Calculations on NdRu3Si2 (P6/mmm, No. 191) (nonmagnetic calculation) with GGA-PBE yield a density of 8.39 g/cm³ and a states at Fermi level of 1.00 per eV per atom. With r²SCAN, we obtain for KScF4 (Cmcm) a shear modulus of 24 GPa and a Young's modulus of 61 GPa. With r2SCAN+rVV10, we obtain for AgAsSe (Pnma) an energy of formation of -0.06 eV/atom. Calculations on Ti2VSi6 (Fddd, No. 70) with r²SCAN yield a density of 4.33 g/cm³, an energy above competing phases of 20 meV/atom, a cohesive energy of 5.17 eV/atom and a states at Fermi level of 0.21 per eV per atom. Calculations on MnGa4O8 (C2/m, No. 12) with r2SCAN+U yield a density of 5.43 g/cm³ and an energy above competing phases of 4 meV/atom. Calculations on BaYb2F8 (C2/m, No. 12) with GGA-PBE yield an energy of formation of -3.71 eV/atom. Calculations on ThCBr (C2/m, No. 12) with r2SCAN+rVV10 yield a volume of 23.5 Å³/atom. Calculations on UO3 (Pm-3m, No. 221) with HSE yield a calculated band gap of 3.27 eV. Experiment gives it a band gap of 2.17 eV (experimental value quoted from Idriss). Calculations on NiAs-type MgPo (P6_3/mmc, No. 194) with HSEsol yield a calculated least direct gap of 0.94 eV, a density of 6.91 g/cm³ and an energy above competing phases of -348 meV/atom. When it is measured, the density is 6.7 g/cm³ (NiAs type, calculated from lattice parameters). With r2SCAN, on the structure from r2SCAN, of the electrons alone, we obtain for GaAl3N4 (P3m1) a refractive index in r2SCAN of 2.115 and a birefringence in r2SCAN of 0.039. Calculations on LiCuMnS2 (P2/m) with r²SCAN yield an energy of formation of -0.96 eV/atom. Calculations on Ba2SrAg3P3 (P-62m) with r2SCAN with spin-orbit coupling yield an overall share of the conduction edge's spins on one axis in r2SCAN of 66 % and a valley splitting of the valence edge in r2SCAN of 0.000 meV.